A Se substitutional on As (SeAs) (next to 1 Al and 3 Ga) in trigonal Al₄As₃Ga₂N₃ [#156] (1 out of 9) was studied in r²SCAN, where its lattice parameter a equals 3.567 Å, its length of lattice vector c equals 17.81 Å, its average bond length at the dopant site (4 nearest neighbors) equals 2.448 Å and its per-atom volume change ΔV/V0 equals 0.935 %.
tetragonal CCrHfN [#123] was studied in GGA-PBEsol, where its lattice parameter a equals 3.141 Å and its length of lattice vector c equals 4.274 Å.
Within GGA-PBEsol, an I substitutional on Te (ITe) in triclinic Ge₆SSe₄Te [#1] (1 out of 4) is found to have a lattice parameter a of 3.942 Å, a lattice parameter b of 6.814 Å, a length of lattice vector c of 10.80 Å, an average bond length at the dopant site (6 nearest neighbors) of 3.057 Å and a per-atom volume change ΔV/V0 of 0.907 %.
Within r²SCAN, a Cu substitutional on Ir (CuIr) (next to 4 Ir and 8 Ta) in orthorhombic Ir₄Ta₃W [#47] (1 out of 16) is found to have a lattice parameter a of 3.890 Å, a lattice parameter b of 3.990 Å, a length of lattice vector c of 8.012 Å, an average bond length at the dopant site (12 nearest neighbors) of 2.827 Å and a per-atom volume change ΔV/V0 of -0.344 %.
BaMg3Ga2 [C2/m] was studied in r²SCAN, where its lattice parameter a equals 16.94 Å, its lattice parameter b equals 4.607 Å, its length of lattice vector c equals 8.610 Å, its theoretical density equals 3.786 g/cm^3, its mean nearest-neighbour distance equals 2.872 Å and its lattice parameter β (conventional cell) equals 114.0 degrees.
SrAg2GeS4 [I222] was studied in HSE, where its lattice parameter a equals 6.805 Å, its lattice parameter b equals 6.975 Å, its length of lattice vector c equals 7.706 Å, its theoretical density equals 4.579 g/cm^3, its mean nearest-neighbour distance equals 2.408 Å and its minimum interatomic distance equals 2.217 Å. Experimentally, SrAg2GeS4 (tetragonal, I-42m) has a density of 4.688 g/cm³ (calculated from X-ray cell).
Within HSE, an Au substitutional on Ag (AuAg) in tetragonal potassium tetrafluoroargentate(III) [#140] (1 out of 4) is found to have a lattice parameter a of 6.028 Å, a length of lattice vector c of 11.56 Å, an average bond length at the dopant site (4 nearest neighbors) of 1.921 Å and a per-atom volume change ΔV/V0 of 0.897 %.
Within r²SCAN, Au substituting for Co (site 1 of 5) in Fe3Co5 [P3m1] (20% Au) is found to have a lattice parameter a of 2.636 Å, a length of lattice vector c of 16.42 Å, an average bond length at the dopant site (12 nearest neighbors) of 2.719 Å and a per-atom volume change ΔV/V0 of 10.13 %.
Within r²SCAN, orthorhombic CsCuSe₄ [#19] is found to have a lattice parameter a of 5.565 Å, a lattice parameter b of 9.161 Å and a length of lattice vector c of 14.25 Å.
Within r²SCAN, monoclinic Al₁₁As₄Sb₈Si [#8] is found to have a lattice parameter a of 14.68 Å, a lattice parameter b of 8.580 Å and a length of lattice vector c of 12.68 Å.
Within r²SCAN, Ni substituting for Fe in Nb2FePd [P4/mmm] (25% Ni) is found to have a lattice parameter a of 2.807 Å, a length of lattice vector c of 7.634 Å, an average bond length at the dopant site (12 nearest neighbors) of 2.700 Å and a per-atom volume change ΔV/V0 of 0.029 %.
Within HSE, chalcopyrite CuBSe2 [I-42d] is found to have a lattice parameter a of 5.324 Å, a length of lattice vector c of 9.579 Å, a theoretical density of 5.682 g/cm^3, a mean nearest-neighbour distance of 2.161 Å and a minimum interatomic distance of 2.079 Å.
A P substitutional on Ge (PGe) in stannite Cu₂GeTe₄Zn (1 out of 4) was studied in r²SCAN, where its lattice parameter a equals 6.038 Å, its length of lattice vector c equals 11.92 Å, its average bond length at the dopant site (4 nearest neighbors) equals 2.634 Å and its per-atom volume change ΔV/V0 equals -0.174 %.
monoclinic CdMg₃Te₆Zn₂ [#8] was studied in r²SCAN, where its lattice parameter a equals 19.64 Å, its lattice parameter b equals 4.489 Å, its length of lattice vector c equals 9.019 Å and its lattice parameter β (conventional cell) equals 103.5 degrees.
Within r²SCAN, a P substitutional on Se (PSe) (next to 3 Cu and 3 Hf) in triclinic Cu₂HfSe₃ [#2] (1 out of 12) is found to have a lattice parameter a of 3.809 Å, a lattice parameter b of 6.810 Å, a length of lattice vector c of 9.744 Å, an average bond length at the dopant site (6 nearest neighbors) of 2.532 Å and a per-atom volume change ΔV/V0 of -1.666 %.
tetragonal Ca₅Ge₃ [#140] was studied in r²SCAN, where its lattice parameter a equals 7.692 Å and its length of lattice vector c equals 14.80 Å. As measured, it has a = 7.716, c = 14.885 Å (diffraction).